Simulation summary

galena (PbS) (Fm-3m), -0.5% biaxial strain in the (110) plane / AM05 (remark: without LO-TO splitting) / top zone-centre optical mode: 90 cm⁻¹; vs observed: unstrained PbS (Fm-3m): highest zone-centre phonon 65 cm⁻¹ (at 300 K)
PbSiOSe2 (P212121) / SevenNet-0 (machine-learned potential) (remark: without LO-TO splitting) / top zone-centre optical mode: 929 cm⁻¹
HgBe$_4$S$_3$Se$_2$ (#44) / PET-MAD-S 1.6 (machine-learned potential) (remark: without LO-TO splitting) / top zone-centre optical mode: 617 cm⁻¹
Ga4Al4P5As3 (Pmm2) / PBEsol (remark: without LO-TO splitting) / top zone-centre optical mode: 443 cm⁻¹
TlSnSbBr$_6$ (#149) / PET-OMAD-S (machine-learned potential) (remark: without LO-TO splitting) / top zone-centre optical mode: 157 cm⁻¹
δ-titanium(II) hydride, +2% strain along the [110] axis, no transverse cell relaxation / PBEsol (remark: doubtful: the cells may differ in a second way, such as a distortion that only some of them made, so their differences needn't come from the stated change; without LO-TO splitting) / top zone-centre optical mode: 1308 cm⁻¹
Cs$_2$SF$_2$Br$_4$ (#139) / PET-MAD-S 1.6 (machine-learned potential) (remark: without LO-TO splitting) / top zone-centre optical mode: 431 cm⁻¹
NpAl$_3$ (#221), uniaxial strain ε = +1.5% along [110] / r2SCAN (remark: not the ground state; without LO-TO splitting) / top zone-centre optical mode: 276 cm⁻¹
Mg$_{14}$Si$_5$O$_{24}$ (#55) / PBEsol (remark: without LO-TO splitting) / top zone-centre optical mode: 1019 cm⁻¹
HfAgGe$_2$ (#129) / HSE06 (remark: without LO-TO splitting) / top zone-centre optical mode: 209 cm⁻¹
LaOs$_2$Zn$_2$C (#123) / PBEsol (remark: doubtful: two programs disagree under PBEsol; without LO-TO splitting) / top zone-centre optical mode: 558 cm⁻¹
NbMn8Ru3 (P3m1) / SevenNet-0 (machine-learned potential) (remark: without LO-TO splitting) / top zone-centre optical mode: 365 cm⁻¹
Ag3BiO6 (Cmmm) / SevenNet-l3i5 (machine-learned potential) (remark: without LO-TO splitting) / top zone-centre optical mode: 475 cm⁻¹
C$_{12}$H$_{30}$I$_4$N$_2$ (#12), at a pressure of 6 GPa / r2SCAN (remark: without LO-TO splitting) / top zone-centre optical mode: 3217 cm⁻¹; vs observed: C12H30I4N2 (C2/m) at ambient pressure: highest zone-centre phonon 3011 cm⁻¹ (ATR infrared)
InZrSc5Sn (Amm2) / MACE-MPA-0 (machine-learned potential) (remark: without LO-TO splitting) / top zone-centre optical mode: 226 cm⁻¹
Pb4Hg2Se5Te (P-3m1) / PBEsol (remark: without LO-TO splitting) / top zone-centre optical mode: 148 cm⁻¹
VNO$_2$F$_6$ (#12) / SevenNet-l3i5+D3(BJ) (machine-learned potential) (remark: doubtful: it relaxed to a cell whose proportions differ from the given one's by over 8%; without LO-TO splitting) / top zone-centre optical mode: 2464 cm⁻¹
W2Ru5Ir (Amm2) / HSE06 (remark: without LO-TO splitting) / top zone-centre optical mode: 266 cm⁻¹
Ba$_2$SrRuS$_6$ (#87) / MACE-MPA-0 (machine-learned potential) (remark: without LO-TO splitting) / top zone-centre optical mode: 287 cm⁻¹
LiAgSc$_2$Se$_4$ (#82) / HISS (remark: without LO-TO splitting) / top zone-centre optical mode: 312 cm⁻¹
SrAg$_4$Sn (#216) / PBEsol (remark: without LO-TO splitting) / top zone-centre optical mode: 215 cm⁻¹
Pb2ZnNSb (P21/m) / SevenNet-0 (machine-learned potential) (remark: without LO-TO splitting) / top zone-centre optical mode: 561 cm⁻¹
MoCo$_2$Cu (#139) / HSE06 (remark: without LO-TO splitting) / top zone-centre optical mode: 260 cm⁻¹
beta-UCdO$_4$, +2.4% strain along the [001] axis, no transverse cell relaxation / PBEsol (remark: without LO-TO splitting) / top zone-centre optical mode: 694 cm⁻¹
Mg$_4$CdZnS$_6$ (#10) / r2SCAN+D4 (remark: without LO-TO splitting) / top zone-centre optical mode: 385 cm⁻¹
MgMnAu$_2$ (#225) / SevenNet-l3i5 (machine-learned potential) (remark: without LO-TO splitting) / top zone-centre optical mode: 227 cm⁻¹
Ca2PtAu (Amm2) / CHGNet 0.3.0 (machine-learned potential) (remark: without LO-TO splitting) / top zone-centre optical mode: 157 cm⁻¹
Ir$_3$Ge (#225) / r2SCAN (remark: without LO-TO splitting) / top zone-centre optical mode: 145 cm⁻¹
carbon bisulfide (#136), (001)-plane biaxial strain: +2.25%, cell clamped out of plane / rVV10 (remark: without LO-TO splitting) / top zone-centre optical mode: 1479 cm⁻¹; vs observed: unstrained CS2 (Cmce): highest zone-centre phonon 1530 cm⁻¹ (ATR infrared)
In$_2$Pb (#225) / vdW-DF-cx (remark: without LO-TO splitting) / top zone-centre optical mode: 93 cm⁻¹
RhCo5 (C2/m) / SevenNet-l3i5 (machine-learned potential) (remark: without LO-TO splitting) / top zone-centre optical mode: 289 cm⁻¹
C$_7$H$_3$IN$_4$ (#4) / PET-OMAD-S+D3(BJ) (machine-learned potential) (remark: without LO-TO splitting) / top zone-centre optical mode: 3113 cm⁻¹